The (11-20) surface of SrGaSiH in P3m1 (4.2 Å film) was studied in r²SCAN, where its distance between the film's outermost nuclei equals 4.342 Å.
Within HSE12, CsSrSbBr₆ in P312, no. 149 is found to have a calculated smallest direct gap of 4.173 eV.
MnSeTe in P3m1, no. 156 was studied in rVV10, where its lattice constant a equals 3.755 Å, its lattice constant c equals 5.892 Å, its density equals 6.036 g/cm³, its mean distance to the nearest neighbour equals 2.592 Å and its mean spacing of the layers equals 5.892 Å.
Within r²SCAN+SOC, As-site Pb in Y₅As₃ in P3̄1m, no. 162 (1/18 substitution) is found to have a density of states within about 0.4 eV of the Fermi level of 0.669 states/eV per atom.
CaLaPd₄Ge₂ in P6̄m2, no. 187 was studied in PET-OMat-S (machine-learned potential), where its bulk modulus equals 71 GPa.
Within GGA-PBEsol, Hf₃MoS₄Te₂Se₂ in Cm, no. 8 is found to have a volume of 23.3 Å³/atom.
Heusler ZrNi₂In was studied in r²SCAN, where its lattice constant a equals 6.271 Å. In experiments on it, a = 6.288 Å.
Within DFT-LDA, a nanosheet of silver tricyanomethanide in Ima2, no. 46 (2 monolayers) is found to have an ionization energy of 6.25 eV.
Within r²SCAN, Cu4Si2TeSe5 in P1 is found to have a volume of 21.5 Å³/atom.
Neutral interstitial Ge in GeAl₂O₄ in Ama2, no. 40 (42-atom supercell, elemental reference states) was studied in rVV10 (remark: doubtful: it includes the strain energy of another functional's geometry), where its formation energy equals 3.89 eV.
Within r²SCAN+D4, neutral interstitial O in lithium hydroxide in P4/nmm, no. 129 (48-atom supercell, elemental reference states) (remark: doubtful: it includes the strain energy of another functional's geometry) is found to have a formation energy of 1.16 eV.
A (010)-oriented surface of V₂Ti₂O₇ in P1̄, no. 2 (5.0 Å thick) was studied in PBEsol+DMFT, where its largest lasting moment of a d shell in the paramagnet equals 1.946 μB and its largest instantaneous moment of a d shell equals 2.179 μB.
Within WC, CaYAuSn in F4̄3m, no. 216 is found to have a density of states within about 0.4 eV of the Fermi level of 0.426 states/eV per atom.
Within GGA-PBEsol, WRu in Pmma, no. 51 is found to have a density of states within about 0.4 eV of the Fermi level of 1.060 states/eV per atom.
Sc₃RuRh₂Ga₃ in P6̄2m, no. 189 was studied in PET-OMat-S (machine-learned potential), where its volume equals 16.8 Å³/atom.
Within r²SCAN, Pt substituting for Ni (12-fold site) in Ni2AuCu in P4mm (1 in 16) (remark: doubtful) is found to have a net spin moment of the cell of 10.45 μB.
Ag2Cu3 in R-3m was studied in PET-OMat-S (machine-learned potential), where its formation energy equals 0.10 eV/atom.
Within rVV10, HfZrH4S4 in C2/m (remark: doubtful) is found to have a hole mass (harmonic mean over directions) of 0.404 m_e.
A nanosheet of TlCl₂Br in Cm, no. 8 (2 monolayers) was studied in HSE06+D3 (remark: doubtful), where its electron affinity equals 5.11 eV.
Within r²SCAN, Cu₂ZnIn₂S₅ in Cm, no. 8 is found to have a volume of 20.9 Å³/atom.
The (110) surface of Ni5Ge in Cmme (6.0 Å film) was studied in GGA-PBEsol, where its surface energy equals 1.98 J/m2.
A (110)-oriented surface of RuRh₂Co in P4/mmm, no. 123 (3.7 Å thick) was studied in MACE-MPA-0 (machine-learned potential), where its surface energy equals 2.28 J/m2.
Within r²SCAN+rVV10, TaAuZn₂ in Cmmm, no. 65 is found to have a density of states within about 0.4 eV of the Fermi level of 0.342 states/eV per atom.
A neutral vacant Al site (site 4 of 4) in Al₃P₂Sb in P4̄m2, no. 115 (supercell size: 48 atoms) was studied in r²SCAN, where its mean outward shift of the defect site's first shell of neighbours equals -0.339 Å and its largest shift of a host atom equals 0.349 Å.
Within optB88-vdW, Y-site Ta in y-yttrium pyrosilicate (1/8 substitution) (remark: doubtful: it includes the strain energy of another functional's geometry) is found to have a substitution energy of 6.44 eV.
1T-niobium ditelluride in P3̄m1, no. 164 was studied in rev-vdW-DF2, where its volume equals 26.5 Å³/atom. Experimentally, NbTe2 (C2/m) has a volume of 26.20 Å³/atom (diffraction).
ordered Cs₁.₅Rb₀.₅PdH₂ in Amm2, no. 38 was studied in r²SCAN, where its shear modulus (Hill average) equals 5.52 GPa, its Young's modulus (Hill average) equals 14.70 GPa, its energy of mixing from Cs2PdH2 and Rb2PdH2 in the I4/mmm structure equals 4.934 meV/atom, its Poisson's ratio (Hill average) equals 0.331, its longitudinal speed of sound in a polycrystal equals 2.225 km/s and its transverse speed of sound in a polycrystal equals 1.117 km/s.
Ca₂CoNiO₂ in I4̄2m, no. 121 was studied in BLYP (remark: doubtful: it includes the strain energy of another functional's geometry), where its formation energy equals -1.52 eV/atom.
Pd-site Al (4-fold site) in hexagonal Pd₂Ge in P6̄2m, no. 189 (x_Al = 5.56%) was studied in MS-PBEl, where its density of states within about 0.4 eV of the Fermi level equals 0.213 states/eV per atom.
CdZn₆S₇ in C2, no. 5 was studied in r²SCAN, where its lattice constant a equals 12.19 Å, its lattice constant b equals 5.461 Å and its lattice constant c equals 8.632 Å.
Within DFT-LDA, N2S3Cl2 in P21 is found to have a mean electron effective mass of 1.42 m_e.
Pb₃Zn₂S₅ in C2/m, no. 12 was studied in HSE, where its lattice constant a equals 15.72 Å, its lattice constant b equals 4.141 Å, its lattice constant c equals 10.23 Å, its density equals 5.936 g/cm³, its mean distance to the nearest neighbour equals 2.458 Å and its β of the conventional cell equals 130.0 °.